optB88-vdW gives Ba1 O4 Pt1 Tl2 (space group #119) a cell volume per atom of 17.9 Å^3/atom. r2SCAN meta-GGA gives Al1 Co3 V2 (space group #123) a cell volume per atom of 11.9 Å^3/atom. EAM (force field) predicts that PtAu (space group Pm-3m) has a cell volume per atom of 16.3 Å^3/atom. vdW-DF3-opt1 predicts that AsSCl (space group P21/m) has a cell volume per atom of 22.7 Å^3/atom. r2SCAN meta-GGA predicts that Ge1 O4 Sn1 (space group #65) (under biaxial strain of +3% in the (001) plane) has a cell volume per atom of 11.2 Å^3/atom. HSEsol gives CrCu5 (space group Cmmm) (remark: not the ground state) a cell volume per atom of 12.2 Å^3/atom. r2SCAN+D3(BJ)-ATM gives stannite-type Ag₂ZnGeS₄ a cell volume per atom of 21.2 Å^3/atom. r2SCAN+SOC predicts that In4 P3 Sb1 (space group #38) has a cell volume per atom of 28.0 Å^3/atom. DFT (PBEsol) gives Sc2 Se1 Te1 (space group #187) a cell volume per atom of 22.1 Å^3/atom. r2SCAN+D3(BJ) gives Al1 As1 Se3 (space group #12) a cell volume per atom of 26.4 Å^3/atom. HISS+SOC gives Ba4BiAsO8 (space group Cmmm) (-1.5% uniaxial strain along [100]) a cell volume per atom of 16.3 Å^3/atom. PET-OMAD-S (machine-learned potential) gives Hf1 N4 Zr3 (space group #47) a cell volume per atom of 11.7 Å^3/atom. r2SCAN meta-GGA gives Co1 Ga1 Hf1 Mg1 (space group #216) (remark: doubtful: a missing or small moment may come from starting with too little spin, or none) a cell volume per atom of 15.7 Å^3/atom. TPSS gives Na1 S1 Se1 Y1 (space group #160) a cell volume per atom of 24.3 Å^3/atom. DFT (PBEsol) gives B19 TiNi (space group Pmma) (remark: doubtful: it relaxed to a cell whose proportions differ from the given one's by over 8%) a cell volume per atom of 13.0 Å^3/atom. Experimentally, TiNi (P21/m) has a volume of 13.64 Å³/atom (diffraction). DFT (PBEsol) predicts that Br2 Cs1 (space group #12) has a cell volume per atom of 43.0 Å^3/atom. vdW-DF3-opt2 predicts that strontium dioxide (SrO₂) (space group #71) (external pressure of 10 GPa) has a cell volume per atom of 13.7 Å^3/atom. Experimentally, SrO2 (I4/mmm) at ambient pressure has a volume of 13.76 Å³/atom (diffraction). DFT (PBEsol) predicts that Cd1 Mg1 Pb1 Sn1 Te4 (space group #10) has a cell volume per atom of 29.4 Å^3/atom. HSE06 hybrid DFT gives ScInCaSe3 (space group Cmcm) a cell volume per atom of 27.4 Å^3/atom. HSE06 hybrid DFT gives Cd2 Ni3 W1 (space group #123) a cell volume per atom of 14.1 Å^3/atom. optB86b-vdW gives Ag1 B2 Li1 S4 (space group #82) a cell volume per atom of 15.4 Å^3/atom. r2SCAN+D3(BJ)+SOC gives Hf2 S6 Sn1 (space group #164) (external pressure of 1 GPa) a cell volume per atom of 21.9 Å^3/atom. r2SCAN meta-GGA predicts that Au2 In1 Sn1 Sr1 (space group #44) has a cell volume per atom of 25.0 Å^3/atom. HSE06 hybrid DFT gives Al1 C1 W1 Zr1 (space group #164) a cell volume per atom of 15.0 Å^3/atom. HSE06 hybrid DFT predicts that Al2 As4 Ca3 (space group #15) (under biaxial strain of +1.2% in the (010) plane) has a cell volume per atom of 24.7 Å^3/atom. DFT-LDA predicts that GeSi3C4 (space group P-4m2) has a cell volume per atom of 10.5 Å^3/atom. r2SCAN meta-GGA predicts that Ga2 O7 Si2 (space group #227) has a cell volume per atom of 8.6 Å^3/atom. PET-MAD-S 1.6 (machine-learned potential) predicts that As1 B2 Sb1 (space group #160) (uniaxial strain ε = +1.5% along [11̄00]) has a cell volume per atom of 16.0 Å^3/atom. r2SCAN meta-GGA predicts that Ca4TiSiO8 (space group Cmmm) has a cell volume per atom of 11.5 Å^3/atom. r2SCAN meta-GGA predicts that N3 Ti2 Y1 (space group #164) has a cell volume per atom of 10.9 Å^3/atom. DFT (PBEsol) predicts that Cu6 Se1 Te3 (space group #146) has a cell volume per atom of 18.3 Å^3/atom. r2SCAN meta-GGA predicts that Al2B2AsP3 (space group Pm) has a cell volume per atom of 16.3 Å^3/atom.